Computed values

Sr₂GaTaO₆ (space group I4/m); DFT-PBEsol; relative permittivity εr (electronic contribution, averaged over directions) 4.561; static refractive index n(0) averaged over directions 2.136; signed birefringence (nε − nω) 0.015
ordered BeZnSe₁.₅Te₀.₅ (space group Pmm2); DFT-PBE; relative permittivity εr (electronic contribution, averaged over directions) 7.088; static refractive index n(0) averaged over directions 2.662
LaScO3 (space group R-3c); DFT-PBEsol; relative permittivity εr (electronic contribution, averaged over directions) 5.122; static refractive index n(0) averaged over directions 2.263; signed birefringence (nε − nω) -0.108 [measured: LaScO3 (Pnma): refractive index = 2.11 (film, ellipsometry at 400 nm)]
tausonite (SrTiO₃); DFT (LDA); relative permittivity εr (electronic contribution, averaged over directions) 6.371; static refractive index n(0) averaged over directions 2.524; signed birefringence (nε − nω) 0.000 [measured: electronic permittivity = 6.2 (square of refractive index), refractive index = 2.409 (single crystal, at 589 nm); SrTiO3 (phase not stated): size of the birefringence = 0.0024 (single crystal, fully 18O-substituted, approximate low-temperature maximum, under 1.40 kV/cm along [110], rotating analyzer)]
ordered ZnSe₀.₇₅S₀.₂₅ (space group P4̄3m); DFT (LDA); relative permittivity εr (electronic contribution, averaged over directions) 7.126; static refractive index n(0) averaged over directions 2.670; signed birefringence (nε − nω) 0.000
AlIn2GaO6 (space group R3); DFT-PBE; relative permittivity εr (electronic contribution, averaged over directions) 4.497; static refractive index n(0) averaged over directions 2.121
ScInO₃ (space group R3c); DFT (LDA); relative permittivity εr (electronic contribution, averaged over directions) 4.755; static refractive index n(0) averaged over directions 2.181; signed birefringence (nε − nω) -0.070
ordered Ba₀.₅Sr₀.₅Zr₀.₅Ti₀.₅O₃ (space group I4̄); DFT-PBEsol; relative permittivity εr (electronic contribution, averaged over directions) 5.534; static refractive index n(0) averaged over directions 2.352; signed birefringence (nε − nω) 0.009
BaSrZrSnO₆ (space group Pmmm); DFT-PBEsol; relative permittivity εr (electronic contribution, averaged over directions) 4.528; static refractive index n(0) averaged over directions 2.128
InF₃ (space group R3̄c); DFT-PBE; relative permittivity εr (electronic contribution, averaged over directions) 2.257; static refractive index n(0) averaged over directions 1.502; signed birefringence (nε − nω) 0.010 [measured: refractive index = 1.453 (at 589 nm)]
ordered Hf₀.₅Zr₀.₅SnO₄ (space group Pmm2); DFT-r2SCAN; relative permittivity εr (electronic contribution, averaged over directions) 2.873; static refractive index n(0) averaged over directions 1.695
ordered Sn₀.₅Ge₀.₂₅Si₀.₂₅O₂ (space group C2); r2SCAN+D3(BJ)-ATM; relative permittivity εr (electronic contribution, averaged over directions) 2.850; static refractive index n(0) averaged over directions 1.688
fluorite-type PbF₂; DFT-PBEsol; relative permittivity εr (electronic contribution, averaged over directions) 3.401; static refractive index n(0) averaged over directions 1.844; signed birefringence (nε − nω) 0.000 [measured: electronic permittivity = 2.9 (fluorite, approximate value), refractive index = 1.73 (cubic, at 2000 nm)]
Cs₃Rb₃Cl₃I₂Br (space group Cmm2); DFT-PBEsol; relative permittivity εr (electronic contribution, averaged over directions) 3.123
Sr4Se3S (space group Pm-3m); DFT-PBE; relative permittivity εr (electronic contribution, averaged over directions) 5.051; static refractive index n(0) averaged over directions 2.248; signed birefringence (nε − nω) 0.000
gamma-Si₃N₄ (space group Fd3̄m); DFT-PBE; relative permittivity εr (electronic contribution, averaged over directions) 5.294 [measured: Si3N4 (P63/m): electronic permittivity = 4]